tetragonal tungsten disilicide (space group I4/mmm), under biaxial strain of -2% in the (001) plane by PBE → strain normal to the (001) plane 0.771 %
CsBiTi2O6 (space group P4/mmm) by HSE03 → theoretical smallest direct gap 2.959 eV
L21 TiCo₂Sn by PBEsol → magnetic moment 0.49 μB/atom [lab value: saturation moment per atom 0.48 μB]
monoclinic Ti₃GeO₈ (space group Cm), under biaxial strain of +3% in the (100) plane by rigid-ion Morse (force field) → energy relative to the unstrained cell 18.90 meV/atom, mean in-plane stress, positive in tension 8.808 GPa
Ca2ZnO3 (space group Immm) by rigid-ion Morse (force field) → bulk modulus 128 GPa
cristobalite-type boron arsenate (space group I4̄), under biaxial strain of -3% in the (001) plane by PBEsol → energy relative to the unstrained cell 4.477 meV/atom, mean in-plane stress, positive in tension -1.904 GPa
cubic LiCNi₃ (space group Pm3̄m) by PBE → formation energy -0.09 eV/atom
AgAlO2 (space group P63/mmc), +1% biaxial strain in the (0001) plane by PBEsol (remark: doubtful) → hole mass (harmonic mean over directions) 2.259 m_e